Computed values

formula  space group  case  functional  DFT-PBE atomic volume [A^3/atom]  formation energy (DFT-PBE) [eV/atom]  expt.
LaNiIn  P-62m  compare: structure  GGA-PBE  22.73  -0.474  -
Na3POS3  R3m  compare: structure  GGA-PBE  19.94  -1.208  Na3POS3 (Cmc21): volume 20.36 Å³/atom (diffraction)